Li2VSiO5 (P4/nmm): theory against experiment

Curie-Weiss temperature
- lab: -8.2 K (give or take 1, from the magnetic susceptibility)
- calculated, r²SCAN+U: -2.4 K

Néel temperature
- lab: 2.8 K (roughly, by heat capacity, on a polycrystal)
- lab: 2.9 K (7Li NMR)
- calculated, r²SCAN+U: 1.9 K

Bulk modulus
- lab: 99 GPa (single crystal, 295 K, high-pressure single-crystal XRD to 8.5 GPa)
- calculated, r²SCAN: 114 GPa
- calculated, r²SCAN+U: 114 GPa